Calculated properties

rhombohedral ordered W$_{0.5}$Mo$_{0.5}$N (#146), +1.2% biaxial strain in the (11-20) plane
functional: PBEsol
unit-cell parameter c: 17.27 Å
volumetric mass density: 12.78 g cm⁻³
average nearest-neighbor distance: 2.170 Å
shortest W–neighbor distance in the first coordination shell: 2.162 Å
largest W–ligand distance in the first coordination shell: 2.180 Å
relative change in the (11$\bar{2}$0) interplanar spacing: -0.906 %

rhombohedral InBPSb (#160), at 3 GPa
functional: MACE-MPA-0 (machine-learned potential)
single-crystal elastic constant C44: 21.62 GPa
ν$_{VRH}$: 0.344
speed of sound (longitudinal, polycrystalline): 4.802 km s⁻¹
transverse elastic wave velocity in the polycrystal: 2.340 km s⁻¹
Θ$_D$ (elastic): 281.8 K

monoclinic In$_4$N$_3$F$_3$ (#5)
functional: PET-MAD-S 1.6 (machine-learned potential)
lowest Γ-point phonon frequency excluding acoustic modes (imaginary reported as negative): 101.7 cm⁻¹

In3Al4P5As2 (Cm)
functional: PET-MAD-S 1.6+D3(BJ) (machine-learned potential)
ΔE$_f$: -0.5 eV per atom

cubic BaSnO3 (Pm-3m), +0.5% uniaxial strain along [111]
functional: PBEsol
remark: doubtful
calculated electronic band gap: 0.8 eV
experiment: unstrained BaSnO3 (perovskite, Pm-3m): band gap = 3.1 eV

α-CuInSe$_2$, +0.75% biaxial strain in the (001) plane
functional: PET-OMat-S+D3(BJ) (machine-learned potential)
mean atomic volume: 24 Å^3/atom
experiment: unstrained CuInSe2 (I-42d): volume = 24.29 Å³/atom (diffraction)

monoclinic TiSiN$_2$O (#4)
functional: PBE
remark: without LO-TO splitting
highest optical phonon frequency at Γ: 928 cm⁻¹

rock-salt ScN (Fm-3m)
functional: PBEsol
ΔE$_f$: -2.1 eV per atom
experiment: formation enthalpy = -75 kcal/mol (298 K)

bct Sn (I4/mmm), +2.4% biaxial strain in the (110) plane
functional: LDA
average DOS within approximately ±0.2 eV of the Fermi level: 0.517 states/eV per atom
average electron speed at the Fermi level: 15.36 10⁵ m/s
average in-plane normal stress (+ tensile, − compressive): 1.112 GPa

monoclinic ordered W$_{0.5}$Mo$_{0.5}$S$_{0.25}$Te$_{1.75}$ (#6), -2% uniaxial strain along [100]
functional: rev-vdW-DF2
cell length a: 5.915 Å
length of lattice vector b: 3.504 Å
unit-cell parameter c: 14.06 Å
volumetric mass density: 8.459 g cm⁻³
average nearest-neighbor distance: 2.642 Å
shortest S–neighbor distance in the first coordination shell: 2.398 Å

orthorhombic Ga$_3$PAs$_2$ (#36), on the lattice of Al3PAs2
functional: mBJ
calculated electronic band gap: 1.7 eV

hexagonal PbSiC$_2$ (#186)
functional: GW (G₀W₀@PBE)
calculated smallest valence-to-conduction band gap at the same k-point: 1.476 eV

monoclinic ordered In$_{0.4}$Ga$_{0.2}$Al$_{0.4}$P (#8), -3% biaxial strain in the (001) plane, other dimensions held
functional: MACE-MPA-0 (machine-learned potential)
E$_{strained}$ − E$_{unstrained}$: 25.75 meV per atom
average in-plane normal stress (+ tensile, − compressive): -6.299 GPa

rhombohedral ZrCrN$_2$ (zirconium chromium nitride) (#166), at 6 GPa
functional: BLYP
mean atomic volume: 11 Å^3/atom

α-rhombohedral B, -1.6% biaxial strain in the (10-10) plane
functional: HSE06
calculated smallest valence-to-conduction band gap at the same k-point: 2.358 eV
experiment: B (amorphous): smallest direct gap = 2.08 eV (298 K, onset of direct absorption, tentative assignment, 0.37 um film, optical absorption)

PtNiGe2 (Pmn21), +2% uniaxial strain along [001]
functional: PET-OMat-S (machine-learned potential)
mean atomic volume: 16 Å^3/atom

Sn3GeSi2N8 (Imm2), +1.12% shear strain between [001] and [010]
functional: PBEsol
harmonic mean of the directional hole effective masses: 0.818 mₑ
E$_{strained}$ − E$_{unstrained}$: 0.753 meV per atom
shear stress: 1.958 GPa

monoclinic Cr$_3$MnSe$_4$ (chromium manganese selenide) (#10), +3.6% uniaxial strain along [100], other dimensions held
functional: RPBE
magnetic moment: 0.1 Bohr magnetons per atom

CaFeF4 (I4/mcm), +1.2% biaxial strain in the (001) plane
functional: PBEsol
remark: doubtful: the gap is so narrow that the bands may be crossed or inverted
calculated electronic band gap: 0.1 eV

tetragonal Ca$_2$CuFeO$_4$ (calcium copper iron oxide) (#123)
functional: SevenNet-l3i5 (machine-learned potential)
remark: without LO-TO splitting
highest optical phonon frequency at Γ: 526 cm⁻¹

Ti2NbVS8 (Pmmm)
functional: PBEsol
volumetric mass density: 3.679 g cm⁻³
average nearest-neighbor distance: 2.343 Å
cell length a: 3.269 Å
length of lattice vector b: 8.237 Å
unit-cell parameter c: 8.313 Å
mean bond length between the S site and its 3 nearest neighbours: 2.382 Å

trigonal GeBi$_3$SbS$_7$ (#156)
functional: rVV10
mean atomic volume: 26 Å^3/atom

cubic intermetallic Be$_4$AgZn (#216)
functional: PET-OMat-S (machine-learned potential)
lowest Γ-point phonon frequency excluding acoustic modes (imaginary reported as negative): 157.8 cm⁻¹

monoclinic intermetallic Zr$_4$AgCu (#12), +2.25% biaxial strain in the (010) plane, other dimensions held
functional: r2SCAN
average nearest-neighbor distance: 2.961 Å
shortest Cu–neighbor distance in the first coordination shell: 2.938 Å
largest Cu–ligand distance in the first coordination shell: 3.337 Å

cubic MgTe (magnesium telluride) (#225)
functional: PBE
static dielectric constant ε$_0$: 26
experiment: MgTe (β, wurtzite, P63mc): static permittivity = 6.1

Ni3AgCu2Sn2 (Cmmm)
functional: PBE
cell length a: 7.945 Å
length of lattice vector b: 14.66 Å
unit-cell parameter c: 3.979 Å
volumetric mass density: 9.295 g cm⁻³
average nearest-neighbor distance: 2.633 Å
shortest Sn–neighbor distance in the first coordination shell: 2.579 Å

t-HfO$_2$
functional: GLLB-SC
electron band mass: 0.97 mₑ

AlInGa2O6 (P-3m1)
functional: HSE06@PBE
remark: doubtful: the step to a band edge, which was taken from another method's bands, may not hold here
calculated electronic band gap: 3.6 eV

rhombohedral ordered PbSe$_{0.75}$Te$_{0.25}$ (#166)
functional: PBEsol
remark: doubtful
harmonic mean of the directional hole effective masses: 0.100 mₑ

Bi2ScAlO6 (P4/mmm)
functional: MACE-MPA-0 (machine-learned potential)
mean atomic volume: 12 Å^3/atom

monoclinic Hf$_5$ZrCN$_5$ (#8), -2.4% uniaxial strain along [001]
functional: r2SCAN
largest Hf–ligand distance in the first coordination shell: 2.318 Å
mean ε$_{trans}$: 0.616 %

HfTi3 (P-6m2)
functional: LDA
mean atomic volume: 17 Å^3/atom